{"compound": "AsAuO4", "space_group": "I-4, No. 82", "method": "DFT-LDA", "electron effective mass m* [m_e]": 1.56}
{"compound": "chalcopyrite cadmium tin diphosphide", "space_group": "I-42d, No. 122", "method": "DFT-LDA", "softest optical mode frequency at q = 0 (negative if unstable) [cm^-1]": 56.92}
{"compound": "Hf3N4W", "space_group": "Cmmm, No. 65", "method": "r2SCAN+rVV10", "enthalpy of formation [eV atom⁻¹]": -1.58}
{"compound": "BiGa4NP2", "space_group": "R3m, No. 160", "method": "r2SCAN meta-GGA", "mean density of states in a window of roughly ±0.2 eV centred on EF [states/eV per atom]": 0.160}
{"compound": "Nb2Ta2Zr", "space_group": "C2/m, No. 12", "method": "DFT (PBEsol)", "theoretical bandgap energy [eV]": 0.00}
{"compound": "ordered Hg0.5Zn0.5Se", "space_group": "I-42d, No. 122", "system": "at the lattice parameters of CdZnSe2", "method": "SCAN+rVV10", "theoretical bandgap energy [eV]": 0.32}
{"compound": "BiMg2P3Si2", "space_group": "C2, No. 5", "method": "PBEsol+D3", "hole eff. mass (directional harmonic avg.) [m_e]": 0.253}
{"compound": "FeSi", "space_group": "Pm-3m", "system": "-1% biaxial strain in the (111) plane", "method": "HSE06 hybrid DFT", "mean density of states in a window of roughly ±0.2 eV centred on EF [states/eV per atom]": 0.050, "elastic strain energy [meV per atom]": 2.671, "mean in-plane stress σ∥ (positive = tensile) [GPa]": -4.494}
{"compound": "Au2BaIn", "space_group": "R-3m, No. 166", "method": "HSE06 hybrid DFT", "θD^el [K]": 155.4}
{"compound": "HgMg3SeTe3", "space_group": "Amm2", "method": "r2SCAN meta-GGA", "hole eff. mass (directional harmonic avg.) [m_e]": 0.341, "highest phonon frequency at q = 0 for the cell used in the calculation [cm^-1]": 290.1}
{"compound": "CsF3LiNa", "space_group": "I4mm, No. 107", "method": "AM05", "remark": "doubtful: the cell and its end members may not have kept one structure", "enthalpy of mixing ΔH_mix from the Immm end members CsNa2F3 and CsLi2F3 [meV per atom]": 13.06}
{"compound": "CaMoO6Sr2", "space_group": "C2/m, No. 12", "method": "DFT (PBEsol)", "electron effective mass m* [m_e]": 0.98}
{"compound": "BaCaGe6Ir2", "space_group": "Amm2, No. 38", "system": "at p = 3 GPa", "method": "r2SCAN meta-GGA", "mean atomic volume [Å3/atom]": 19.8}
{"compound": "AuCaPtSr", "space_group": "F-43m, No. 216", "method": "HSE06 hybrid DFT", "mean density of states in a window of roughly ±0.2 eV centred on EF [states/eV per atom]": 0.403, "avg. Fermi velocity vF [10⁵ m/s]": 7.731}
{"compound": "lanthanum oxide bromide", "space_group": "P4/nmm, No. 129", "observed": "volume 21.07 Å³/atom (diffraction)", "method": "PET-MAD-S 1.6+D3(BJ) (machine-learned potential)", "mean atomic volume [Å3/atom]": 21.1}
{"compound": "Mg3Hg3Se2S4", "space_group": "Cm", "method": "r2SCAN+SOC", "hole eff. mass (directional harmonic avg.) [m_e]": 0.439}
{"compound": "Hf2NbMo3", "space_group": "R-3m", "method": "DFT (PBEsol)", "mean atomic volume [Å3/atom]": 17.9}
{"compound": "Al2K2Po3Te", "space_group": "Fmm2, No. 42", "method": "DFT (PBEsol)", "⟨ε∞⟩": 7.914, "n_avg (long-wavelength limit, mean over directions)": 2.813}
{"compound": "Be2Cd3Se5", "space_group": "R3m", "system": "on the lattice of Be2Zn3Se5", "method": "r2SCAN meta-GGA", "softest optical mode frequency at q = 0 (negative if unstable) [cm^-1]": -35.76}
{"compound": "Hf2PdSb3", "space_group": "P-4m2, No. 115", "method": "r2SCAN+SOC", "mean atomic volume [Å3/atom]": 22.1}
{"compound": "ordered Ga0.75Al0.25N", "space_group": "R3m, No. 160", "method": "r2SCAN+D3(BJ)", "mean atomic volume [Å3/atom]": 11.0}
{"compound": "AgCuZr4", "space_group": "P4/mmm, No. 123", "method": "DFT (PBEsol)", "mean atomic volume [Å3/atom]": 19.6}
{"compound": "CsAgS", "space_group": "P4/nmm", "method": "DFT (PBEsol)", "remark": "doubtful", "⟨ε∞⟩": 6.158, "n_avg (long-wavelength limit, mean over directions)": 2.482}
{"compound": "MoSi8TaW2", "space_group": "Pmmm, No. 47", "method": "HSE06 hybrid DFT", "enthalpy of formation [eV atom⁻¹]": -0.43}